LuAu2 (space group I4/mmm) by PET-OMAD-S (machine-learned potential) → mean atomic volume 19.4 Å^3/atom
hcp Sc (space group P63/mmc), at 3 GPa by SevenNet-0 (machine-learned potential) → mean atomic volume 23.4 Å^3/atom; vs observed: Sc (P63/mmc) at ambient pressure: volume 25.00 Å³/atom (diffraction)
rock-salt NaF (space group Fm-3m), under an applied pressure of 4.5 GPa by LDA → mean atomic volume 10.5 Å^3/atom; vs observed: NaF (Fm-3m) at ambient pressure: volume 12.44 Å³/atom (303 K, diffraction)
ScGaAl2N4 (space group P4mm) by MS2 → mean atomic volume 9.5 Å^3/atom
4H-Ag (space group P6_3/mmc) by PBE+rVV10L → mean atomic volume 17.4 Å^3/atom; vs observed: volume 18.04 Å³/atom (diffraction)
antifluorite Na2Se (space group Fm-3m), uniaxial [001] strain of +3% by rSCAN → mean atomic volume 26.4 Å^3/atom; vs observed: unstrained Na2Se (Fm-3m): volume 26.31 Å³/atom (diffraction)
rhombohedral GeTe, (0001) biaxial strain, ε = +0.75% by rSCAN → mean atomic volume 28.1 Å^3/atom; vs observed: unstrained GeTe (Fm-3m): volume 27.27 Å³/atom (diffraction)
YP (space group Fm-3m) by LDA → mean atomic volume 21.4 Å^3/atom; vs observed: volume 22.69 Å³/atom (diffraction)
MgZn3O4 (space group Pm-3m) by SCAN → mean atomic volume 9.6 Å^3/atom
V3NbN4 (space group P4/mmm) by PBEsol → mean atomic volume 9.1 Å^3/atom
ZrVN (space group P4/nmm) by r2SCAN → mean atomic volume 12.7 Å^3/atom
c-BN by PBE → mean atomic volume 5.9 Å^3/atom; vs observed: volume 5.91 Å³/atom (diffraction)